Calculated properties

As measured, La2WO6 (Pmn21) has a volume of 15.04 Å³/atom (298 K, diffraction). La2WO6 in I41/acd was studied in HSE06, where its cell volume per atom equals 15 Å³/atom.
Within r²SCAN, a (102) slab of tetragonal CuZn2AlS4 in No. 121 is found to have a surface energy of 0.6 J/m^2.
Within r²SCAN, cubic Be31ZnC16 in No. 217 is found to have a ΔHf of -0.2 eV atom⁻¹.
Ru4Al2Si in Pnma was studied in r²SCAN, where its bulk modulus equals 245 GPa.
Within r²SCAN+rVV10, MoB4 in R-3m is found to have a magnetization M of 0.0 Bohr magnetons per atom.
triclinic Ba11PbBi8Te4O36 in No. 1 (element: O, temperature: 1200, vacancies: 2) was studied in PET-MAD corrected by r²SCAN, by classical dynamics (remark: an upper limit), where its log₁₀ Dtr of O (or upper bound) at 1200 K for a vacancy fraction of 2% on its sublattice (classical MD, DFT-corrected potential) equals -7.13 cm²/s and its base-10 logarithm of the partial ionic conductivity of oxygen at 1200 K with 2% of O sites unoccupied (value or upper bound) equals -1.81 log₁₀ of S/cm.
tetragonal K2Ni4CuSn3 in No. 139 was studied in r²SCAN+rVV10, where its modulus of rigidity equals 10 GPa and its Young's modulus E equals 26 GPa.
Within r²SCAN+D4, orthorhombic TiMoTe4 in No. 31 is found to have a highest magnetic moment on any atom of 1.52 μ_B, a μ_0M_s of 0.00 T, an absolute DOS spin polarization at EF of 0.00 % and an energy gain of the FM state over the most stable alternative spin configuration of -136.1 meV per magnetic atom.
Within r²SCAN+rVV10, tetragonal TlAgZnSiS4 in No. 82 is found to have a theoretical density of 5.11 g cm⁻³, a decomposition energy (negative if stable) of 46 meV atom⁻¹ and an E_coh of 3.68 eV atom⁻¹.
trigonal CaPbBi2Te5 in No. 156 was studied in r²SCAN, where its modulus of rigidity equals 9 GPa and its Young's modulus E equals 23 GPa.
Within r²SCAN+rVV10, a (100) slab of orthorhombic MgBe2S3 in No. 36 is found to have a surface energy of 0.7 J/m^2.
Cs5LaBi4Te10 in Cmcm was studied in r²SCAN+rVV10, where its ΔHf equals -0.9 eV atom⁻¹.
AlNbO3 in Cm was studied in r²SCAN, where its magnetization M equals 0.0 Bohr magnetons per atom.
orthorhombic Li6Ba8Mg2NF23 in No. 71 was studied in r²SCAN, where its cell volume per atom equals 13 Å³/atom.
Within r²SCAN+U, Ti3W2O10 in P21/c is found to have a ΔHf of -2.8 eV atom⁻¹.
Within the study of a defect (r²SCAN, against HSE06's band edges), O vacancy in La3Al5O12 in Ia-3d is found to have an E_f(V_O) at EF = E_VBM + Eg/2 in the O-poor limit of -0.51 eV.
Within r²SCAN+rVV10, a (001) slab of tetragonal Cd2GeS4 in No. 82 (remark: about 0.8 eV more on a face of like energy) is found to have an E_vac − E_VBM (semilocal DFT) of 6.05 eV and an E_vac − E_CBM (semilocal DFT) of 3.78 eV.
Within r²SCAN, trigonal BaScHf3Ta2Sb3S18 in No. 150 is found to have a magnetization M of 0.0 Bohr magnetons per atom.
Within r²SCAN+rVV10, rhombohedral Hg3CrO6 in No. 160 is found to have a cell volume per atom of 15 Å³/atom.
A (010) slab of orthorhombic Sr3WN4 in No. 31 (atoms: as cut) was studied in r²SCAN+rVV10, where its E_vac − E_VBM (semilocal DFT) equals 2.96 eV and its E_vac − E_CBM (semilocal DFT) equals 0.54 eV.
A (001) slab of monoclinic RuIrSiP in No. 14 was studied in r²SCAN, where its surface energy equals 1.9 J/m^2.
Within r²SCAN, a (010) slab of orthorhombic Fe5GeSi2 in No. 63 is found to have a surface energy of 1.9 J/m^2.
monoclinic Na2Li2Sr2CaSi2N6 in No. 8 was studied in HSEsol, where its calculated direct gap Eg^dir equals 3.56 eV, its calculated band-gap energy (incl. SOC) equals 3.35 eV, its theoretical density equals 3.47 g cm⁻³ and its decomposition energy (negative if stable) equals 96 meV atom⁻¹.
Within HSE06, monoclinic Mg2Zn9GeF24 in No. 12 is found to have a magnetization M of 0.0 Bohr magnetons per atom.
Within r²SCAN, Sr5In4 in C2/m is found to have a modulus of rigidity of 14 GPa and a Young's modulus E of 37 GPa.
Within r²SCAN, ScRhB2 in Pnma is found to have a cell volume per atom of 11 Å³/atom.
Within r²SCAN, cubic PdSiTe in No. 198 is found to have a ΔHf of -0.3 eV atom⁻¹.
Within r²SCAN, a (01-15) slab of rhombohedral Ag2MgHf3Se8 in No. 166 (remark: may be polar) is found to have a surface energy of 0.5 J/m^2.
The (100) surface of Nb2N3 in Pnma was studied in LDA, where its surface energy equals 2.2 J/m^2.
orthorhombic KNaSrTeI2 in No. 72 was studied in r²SCAN+rVV10, where its energy separation to the next conduction band at the CBM equals 0.17 eV, its closest approach in energy of the top valence band to the next lower band around the VBM equals 0.08 eV, its hole effective mass in the lightest direction equals 0.38 m0, its energy separation between the VBM and the opposite-spin valence band edge equals 0.00 eV and its splitting between the top two valence bands at the VBM equals 0.15 eV.
orthorhombic ZnRhF7 in No. 74 was studied in r²SCAN, where its theoretical density equals 3.82 g cm⁻³, its decomposition energy (negative if stable) equals -5 meV atom⁻¹ and its E_coh equals 3.33 eV atom⁻¹.
triclinic TaTe4S2 in No. 1 was studied in r²SCAN+rVV10, where its highest magnetic moment on any atom equals 0.24 μ_B, its μ_0M_s equals 0.00 T, its absolute DOS spin polarization at EF equals 0.00 % and its energy gain of the FM state over the most stable alternative spin configuration equals -6 meV per magnetic atom.